DFT results

MnRe2O8 in P-3m1, +1.5% biaxial strain in the (0001) plane, other dimensions held by OFR2 (remark: not the ground state) => maximum atom-resolved spin moment 4.425 Bohr magnetons
cesium scandium manganese chloride (CsScMnCl6) in P312, no. 149, using the CsScMnBr6 cell parameters by GGA-PBEsol => maximum atom-resolved spin moment 4.444 Bohr magnetons
barium rhodium bismuth oxide (BaRhBiO6) in P-31c, no. 163 by HSE06 => maximum atom-resolved spin moment 1.141 Bohr magnetons
C10H24N2NiO6 in C2, no. 5, at 3 GPa by HISS => maximum atom-resolved spin moment 1.756 Bohr magnetons
LaMn2NSi in Cmcm, no. 63, [100] axis strained uniaxially by +1.5% by MGGAC => maximum atom-resolved spin moment 3.663 Bohr magnetons
barium uranium chromium oxide (Ba2UCrO6) in Fm-3m, no. 225 by PBEsol+SOC => maximum atom-resolved spin moment 2.622 Bohr magnetons, maximum absolute site-resolved orbital moment m_orb 0.741 Bohr magnetons
Cs2NpCl6 in Fm-3m by GGA-PBEsol => maximum atom-resolved spin moment 2.881 Bohr magnetons, G_VRH 4.80 GPa, VRH-averaged elastic modulus E 12.45 GPa, elastic tensor component C11 14.59 GPa, elastic tensor component C12 8.09 GPa, elastic tensor component C44 6.23 GPa
Co2Te in Cmcm by HISS => maximum atom-resolved spin moment 2.221 Bohr magnetons
CHo2N2O2 in P-3m1, no. 164, at 20 GPa by CAM-B3LYP => maximum atom-resolved spin moment 3.917 Bohr magnetons
lanthanum manganese oxide (La2Mn2O5) in Pbam, no. 55, applied [001]–[010] shear of +1.5% by r²SCAN => maximum atom-resolved spin moment 3.859 Bohr magnetons, E_strain 0.595 meV atom⁻¹, shear stress 1.017 GPa
Mn6S4SeTe in Cm, no. 8, [001] axis strained uniaxially by +1% by HSE06 (remark: not the ground state) => maximum atom-resolved spin moment 4.601 Bohr magnetons, E_strain 0.362 meV atom⁻¹, longitudinal stress in uniaxial tension (+) or compression (−) 0.471 GPa
AgNiRhCl6 in P-31m, on the lattice of KNiRhCl6 by HSE06 => maximum atom-resolved spin moment 1.641 Bohr magnetons
manganese vanadium boride (MnV5B8) in C2, no. 5, -1.5% biaxial strain in (100), no Poisson relaxation by GGA-PBEsol (remark: doubtful) => maximum atom-resolved spin moment 0.000 Bohr magnetons
nickel titanium oxide (NiTiO3) in R32, no. 155, (0001) biaxial strain, ε = -1.5% by GGA-PBEsol (remark: not the ground state) => maximum atom-resolved spin moment 1.484 Bohr magnetons, E_strain 4.497 meV atom⁻¹, mean in-plane normal stress in the tension-positive convention -4.720 GPa; vs experiment: unstrained NiTiO3 (R-3): ordered moment 2.25 μB (powder, for Ni, neutron diffraction)
Cr2Cu2S6Sb in C2/m, no. 12, parallel (FM) spin order by GGA-PBEsol => maximum atom-resolved spin moment 2.383 Bohr magnetons
Sr2FeTaO6 in P4/mmm, +3% biaxial strain in the (001) plane by HSE06 => maximum atom-resolved spin moment 4.254 Bohr magnetons
bismuth manganese oxide (BiMnO3) in C2/c, no. 15, ↑↓↑↓ spin stacking of (100) planes by TASK => maximum atom-resolved spin moment 4.557 Bohr magnetons; vs experiment: BiMnO3 (monoclinic perovskite, C2): ordered moment 3.2 μB (for Mn, 20 K, neutron powder diffraction)
INU, 2D sheet by HSE06 => maximum atom-resolved spin moment 1.934 Bohr magnetons
scandium cobalt silicide (Sc2CoSi2) in C2/m, no. 12 by GGA-PBE => maximum atom-resolved spin moment 0.000 Bohr magnetons
strontium lutetium iron oxide (Sr2LuFeO6) in Fm-3m, no. 225, (001) biaxial strain, ε = +2% by GGA-PBEsol (remark: not the ground state) => maximum atom-resolved spin moment 2.345 Bohr magnetons, E_strain 9.366 meV atom⁻¹, mean in-plane normal stress in the tension-positive convention 6.112 GPa
strontium cobalt nickel fluoride (SrCo2NiF8) in P2/m, no. 10 by HISS (remark: not the ground state) => maximum atom-resolved spin moment 2.732 Bohr magnetons
magnesium nickel tin oxide (MgNiSn2O6) in R3, no. 146, ↑↓↑↓ spin stacking of (0001) planes by GGA-PBEsol => maximum atom-resolved spin moment 1.560 Bohr magnetons, ΔE relative to the ferromagnetic (FM) start -6.11 meV per Ni atom
barium iron rhodium oxide (BaFeRhO6) in P312, no. 149, at 1.5 GPa by r²SCAN => maximum atom-resolved spin moment 2.190 Bohr magnetons
chromium palladium oxide (CrPd2O6) in C2/m, no. 12, ↑↓↑↓ spin stacking of (010) planes by rev-vdW-DF2 => maximum atom-resolved spin moment 1.977 Bohr magnetons, total energy with respect to the ferromagnetically initialized calculation 0.47 meV per Cr atom